Calculated properties

Within PBE0@PBE, the (100) surface of Ga2AlNP2 (Imm2) (3.6 Å film) is found to have a conduction band minimum below the vacuum level of 3.5 eV.

The (110) surface of zinc-blende GaP (F-43m) (9.6 Å film) was studied in DFT (PBE), where its conduction band minimum below the vacuum level equals 4.3 eV. As measured, it has an electron affinity of 3.74 eV ((110) face, photoemission ionisation energy less the band gap).